r2SCAN+rVV10 predicts that CrTeBr [I41md, No. 109] has a bulk modulus K of 34 GPa.
r2SCAN+U predicts that MoInMnO4 [Imma, No. 74] has a bulk modulus K of 153 GPa.
r2SCAN+U predicts that TcCrSr2O6 [R-3, No. 148] has a bulk modulus K of 183 GPa.
r²SCAN predicts that BeB9O16H3 [P1, No. 1] has a bulk modulus K of 147 GPa.
r²SCAN gives ZnCr2N [P63/mmc, No. 194] a bulk modulus K of 134 GPa.
r²SCAN gives Be4SiN4 [P2/m, No. 10] a bulk modulus K of 235 GPa.
r²SCAN gives clinopyroxene MgGeO3 [C2/c] a bulk modulus K of 128 GPa. In the lab, MgGeO3 (C2/c) shows a bulk modulus of 131 GPa (high-clinoenstatite, elastic wave velocity).
r²SCAN gives Ir4Os3Ru3Re2 [Amm2, No. 38] a bulk modulus K of 392 GPa.
r2SCAN+U predicts that Sn4FeCd5Mg2O16 [P1, No. 1] has a bulk modulus K of 143 GPa.
r²SCAN predicts that VNbN2 [P63/mmc, No. 194] has a bulk modulus K of 293 GPa.
r²SCAN gives Li7NaI8 [Fm-3m, No. 225] a bulk modulus K of 20 GPa.
r²SCAN gives WInAc2O3N3 [R3, No. 146] a bulk modulus K of 155 GPa.
r2SCAN+U+rVV10 predicts that Co8Mg4Si16O39ClF9 [P1, No. 1] has a bulk modulus K of 41 GPa.
r²SCAN gives Al6Cr8Zr3ScC6 [Cm, No. 8] a bulk modulus K of 147 GPa.
r²SCAN predicts that Tc2Fe2Mn2O9 [P-3c1, No. 165] has a bulk modulus K of 187 GPa.
r²SCAN predicts that Ga5Cu3V12N4 [R3, No. 146] has a bulk modulus K of 222 GPa.
r²SCAN gives AlNi24Fe3Si4 [Pm-3m, No. 221] a bulk modulus K of 222 GPa.
r²SCAN predicts that corundum-type Ga2O3 has a bulk modulus K of 235 GPa. When it is measured, the bulk modulus is 220 GPa (powder, synchrotron X-ray diffraction in a diamond-anvil cell).
r2SCAN+U gives NiCu2O3 [Pmmn, No. 59] a bulk modulus K of 127 GPa.
PBEsol gives Mn2GeSi [P21] a bulk modulus K of 211 GPa.
r2SCAN+rVV10 gives BiSbSe3 [R3m, No. 160] a bulk modulus K of 34 GPa.
r²SCAN gives Na2Be2Ni7ScAl12O36 [P1] a bulk modulus K of 200 GPa.
r²SCAN predicts that Ti2ZnSe4 [Fd-3m, No. 227] has a bulk modulus K of 73 GPa.
r²SCAN gives FeCrZr [Cmcm, No. 63] a bulk modulus K of 95 GPa.